Zn2SSe (P-4m2), -2% biaxial strain parallel to (001) / DFT-PBEsol / calculated E_gap 1.55 eV
α-GeTe (R3m) / DFT (r2SCAN) (remark: without LO-TO splitting) / maximum zone-center phonon frequency (no LO-TO splitting) 156 1/cm; vs lab value: highest zone-centre phonon = 127 cm⁻¹ (rhombohedral ferroelectric, Raman scattering)
RuAl (P3m1), in the AgAl lattice / optB86b-vdW / mean density of states in a window of roughly ±0.2 eV centred on E_F 0.733 states/eV per atom / average electron speed at the Fermi level 2.951 10⁵ m/s
Na (Im-3m), -0.5% biaxial strain in the (110) plane / DFT-PBEsol / electron-phonon coupling strength λ 0.180 / mean free path l_e of conduction electrons at room temperature 39.49 nm; vs lab value: unstrained Na (Im-3m): electron–phonon coupling constant = 0.16 (recommended thermodynamic lambda)
AlBN2 (P3m1), uniaxial [1-100] strain of -0.75% / HSE06@PBE / calculated E_gap 5.51 eV
MgCdSe2 (R-3m) / DFT-PBEsol / calculated direct band gap 0.761 eV
3C-SiC (F-43m), -1.2% uniaxial strain along [110] / DFT-PBEsol / wavenumber of the lowest-lying optical phonon at the Brillouin zone centre (negative if imaginary) 788.4 1/cm
cubic Na2S, +1% biaxial strain parallel to (001) / DFT-PBEsol / isotropic aggregate V_P 5.285 km/s / transverse acoustic velocity v_T in polycrystalline form 3.111 km/s / Debye temperature from elastic constants 360.1 K